formula, symmetry, system, method, remark, result, measured
Ag4 Cu3 F12 Fe1, "P-1, #2", -, PBE+U, -, unit-cell edge length a 5.728 Å; b lattice parameter 5.746 Å; unit-cell edge length c 8.170 Å, -
Hf2 Ni1 Ru1 Si2, "R-3m, #166", at 3 GPa, DFT-PBEsol, doubtful, electronic DOS in a window of about ±0.2 eV centered on the Fermi energy 0.275 states/eV per atom, -
hafnium germanate, "Cmmm, #65", "-2.4% biaxial strain in the (010) plane, other dimensions held", DFT-PBEsol, -, strain energy per atom 29.76 meV/atom; ⟨σ∥⟩ (tension positive) -18.79 GPa, -
matlockite (PbFCl), "P4/nmm, #129", -, DFT-r2SCAN, -, crystal density 7.105 g/cc; average nearest-neighbor distance 2.720 Å; unit-cell edge length a 4.107 Å; unit-cell edge length c 7.251 Å; ⟨d⟩ from the Pb site to its 4 NNs 2.535 Å, "density 7.111 g/cm³ (matlockite, X-ray density), a = 4.11, c = 7.246 Å"